First-principles data

| Compound | Symmetry | Functional | Remark | Result | observed |
|---|---|---|---|---|---|
| V$_{2}$FePt$_{5}$ | Cmmm, no. 65 | DFT (PBEsol) | doubtful | ρ$_{calc}$ 16.81 g cm⁻³; average nearest-neighbor distance 2.671 Å; lattice parameter a 5.385 Å; b lattice parameter 7.697 Å; lattice parameter c 5.403 Å; average distance from Pt to its 12 nearest neighbors 2.707 Å | - |
| GeSe$_{2}$ | P3$_{1}$21, no. 152 | HSE06 hybrid DFT | - | ρ$_{calc}$ 4.639 g cm⁻³; average nearest-neighbor distance 2.374 Å; lattice parameter a 6.210 Å; lattice parameter c 7.413 Å; average distance from Se to its 2 nearest neighbors 2.379 Å | GeSe2 (layered, α-GeS2 type, P21/c): density = 4.39 g/cm³ |
| orthorhombic Pb2SSeSn2Te2 | No. 25 | r2SCAN meta-GGA | - | ρ$_{calc}$ 6.846 g cm⁻³; average nearest-neighbor distance 2.977 Å; lattice parameter a 4.364 Å; b lattice parameter 6.290 Å; lattice parameter c 8.996 Å; average distance from Se to its 6 nearest neighbors 3.088 Å | - |
| Tl$_{3}$InSc$_{4}$O$_{8}$ | Pm, no. 6 | HSE06 hybrid DFT | - | ρ$_{calc}$ 5.964 g cm⁻³; average nearest-neighbor distance 2.117 Å; lattice parameter a 5.575 Å; b lattice parameter 6.127 Å; lattice parameter c 8.442 Å; conventional unit-cell parameter β 90.67 degrees | - |
| FrAg$_{3}$S$_{2}$ | P$\bar{3}$m1, no. 164 | HSE06 hybrid DFT | - | ρ$_{calc}$ 4.906 g cm⁻³; average nearest-neighbor distance 2.625 Å; lattice parameter a 6.027 Å; lattice parameter c 6.572 Å; average distance from Ag to its 2 nearest neighbors 2.379 Å | - |
| MgAl$_{2}$S$_{4}$ | I$\bar{4}$2m, no. 121 | HSE06 hybrid DFT | - | ρ$_{calc}$ 2.241 g cm⁻³; average nearest-neighbor distance 2.293 Å; lattice parameter a 5.170 Å; lattice parameter c 11.45 Å; average distance from S to its 3 nearest neighbors 2.326 Å | - |
| In$_{3}$GaAl$_{2}$As$_{2}$P$_{4}$ | Cm, no. 8 | HSE06 hybrid DFT | - | ρ$_{calc}$ 4.331 g cm⁻³; average nearest-neighbor distance 2.425 Å; lattice parameter a 13.46 Å; b lattice parameter 4.064 Å; lattice parameter c 11.51 Å; conventional unit-cell parameter β 115.4 degrees | - |
| Ag3ICl2Br6 | C2/m | r2SCAN meta-GGA | - | ρ$_{calc}$ 4.698 g cm⁻³; average nearest-neighbor distance 2.612 Å; lattice parameter a 7.442 Å; b lattice parameter 12.33 Å; lattice parameter c 7.731 Å; conventional unit-cell parameter β 94.28 degrees | - |
| Ca$_{2}$Ni$_{4}$Al$_{3}$Ga | C222, no. 21 | DFT (PBEsol) | - | ρ$_{calc}$ 4.759 g cm⁻³; average nearest-neighbor distance 2.518 Å; lattice parameter a 5.650 Å; b lattice parameter 10.20 Å; lattice parameter c 5.641 Å; average distance from Ga to its 4 nearest neighbors 2.429 Å | - |
| ordered Ta$_{0.25}$Nb$_{0.75}$Rh$_{3}$ | Im$\bar{3}$m, no. 229 | r2SCAN meta-GGA | - | ρ$_{calc}$ 12.14 g cm⁻³; average nearest-neighbor distance 2.736 Å; lattice parameter a 7.738 Å; average distance from Ta to its 12 nearest neighbors 2.736 Å; average distance from Nb to its 12 nearest neighbors 2.736 Å | - |
| GdNbO$_{4}$ | P2/c, no. 13 | DFT (PBEsol) | - | ρ$_{calc}$ 7.027 g cm⁻³; average nearest-neighbor distance 1.974 Å; lattice parameter a 5.138 Å; b lattice parameter 5.456 Å; lattice parameter c 5.329 Å; conventional unit-cell parameter β 96.36 degrees | - |
| Zr6FeSn2 | P-62m | r2SCAN meta-GGA | - | ρ$_{calc}$ 7.243 g cm⁻³; average nearest-neighbor distance 2.823 Å; lattice parameter a 8.016 Å; lattice parameter c 3.463 Å; average distance from Sn to its 11 nearest neighbors 3.124 Å | a = 7.994, c = 3.465 Å (polycrystal, powder X-ray diffraction) |
| SrCdNi$_{6}$O$_{8}$ | Pm$\bar{3}$, no. 200 | r2SCAN meta-GGA | - | ρ$_{calc}$ 6.881 g cm⁻³; average nearest-neighbor distance 1.990 Å; lattice parameter a 5.475 Å; average distance from Cd to its 8 nearest neighbors 2.325 Å; average distance from Sr to its 8 nearest neighbors 2.417 Å | - |
| Ta$_{2}$V$_{2}$Si$_{4}$As$_{3}$P | I4mm, no. 107 | r2SCAN meta-GGA | - | ρ$_{calc}$ 7.706 g cm⁻³; average nearest-neighbor distance 2.545 Å; lattice parameter a 4.851 Å; lattice parameter c 15.24 Å; average distance from As to its 9 nearest neighbors 2.784 Å; average distance from P to its 9 nearest neighbors 2.778 Å | - |
| BaSrScTiO$_{6}$ | F$\bar{4}$3m, no. 216 | r2SCAN meta-GGA | - | ρ$_{calc}$ 5.189 g cm⁻³; average nearest-neighbor distance 2.152 Å; lattice parameter a 8.091 Å; average distance from Ba to its 12 nearest neighbors 2.861 Å; average distance from Sr to its 12 nearest neighbors 2.861 Å | - |
| Sc$_{8}$Cd$_{3}$Ag | C2/m, no. 12 | r2SCAN meta-GGA | - | ρ$_{calc}$ 4.894 g cm⁻³; average nearest-neighbor distance 3.051 Å; lattice parameter a 9.242 Å; b lattice parameter 9.246 Å; lattice parameter c 6.795 Å; conventional unit-cell parameter β 109.8 degrees | - |
| Sr$_{3}$CaAu$_{2}$P$_{2}$ | Cm, no. 8 | HSE06 hybrid DFT | - | ρ$_{calc}$ 5.046 g cm⁻³; average nearest-neighbor distance 3.022 Å; lattice parameter a 15.16 Å; b lattice parameter 4.391 Å; lattice parameter c 7.601 Å; conventional unit-cell parameter β 99.30 degrees | - |
| Sn$_{5}$Pb$_{3}$S$_{2}$Se$_{2}$Te$_{4}$ | I4mm, no. 107 | DFT (PBEsol) | - | ρ$_{calc}$ 6.961 g cm⁻³; average nearest-neighbor distance 2.930 Å; lattice parameter a 6.154 Å; lattice parameter c 24.54 Å; average distance from Pb to its 6 nearest neighbors 3.080 Å; average distance from Sn to its 6 nearest neighbors 3.075 Å | - |
| LaY$_{2}$Fe$_{4}$Ni$_{5}$ | C2, no. 5 | r2SCAN meta-GGA | - | ρ$_{calc}$ 7.492 g cm⁻³; average nearest-neighbor distance 2.594 Å; lattice parameter a 8.637 Å; b lattice parameter 5.147 Å; lattice parameter c 8.797 Å; conventional unit-cell parameter β 109.1 degrees | - |
| InPd$_{4}$Bi$_{2}$Sb | Imm2, no. 44 | r2SCAN meta-GGA | - | ρ$_{calc}$ 10.48 g cm⁻³; average nearest-neighbor distance 2.752 Å; lattice parameter a 4.165 Å; b lattice parameter 11.50 Å; lattice parameter c 7.149 Å; average distance from Sb to its 6 nearest neighbors 2.738 Å | - |
| CoNi$_{3}$Pt$_{4}$ | P1, no. 1 | DFT (PBEsol) | - | ρ$_{calc}$ 16.34 g cm⁻³; average nearest-neighbor distance 2.558 Å; lattice parameter a 4.593 Å; b lattice parameter 5.219 Å; lattice parameter c 5.220 Å; average distance from Ni to its 12 nearest neighbors 2.625 Å | - |
| AgAsO$_{2}$ | C2, no. 5 | r2SCAN meta-GGA | - | ρ$_{calc}$ 5.359 g cm⁻³; average nearest-neighbor distance 1.889 Å; lattice parameter a 9.360 Å; b lattice parameter 4.503 Å; lattice parameter c 6.751 Å; conventional unit-cell parameter β 110.7 degrees | - |
| MnNiZnCd$_{5}$ | Amm2, no. 38 | DFT (PBEsol) | - | ρ$_{calc}$ 8.952 g cm⁻³; average nearest-neighbor distance 2.712 Å; lattice parameter a 4.283 Å; b lattice parameter 7.279 Å; lattice parameter c 8.819 Å; average distance from Zn to its 12 nearest neighbors 2.949 Å | - |
| Hf5ScMn2Ru4 | I4/mmm | DFT (PBEsol) | - | ρ$_{calc}$ 12.61 g cm⁻³; average nearest-neighbor distance 2.737 Å; lattice parameter a 4.481 Å; lattice parameter c 19.04 Å; average distance from Sc to its 14 nearest neighbors 2.939 Å; average distance from Hf to its 14 nearest neighbors 2.925 Å | - |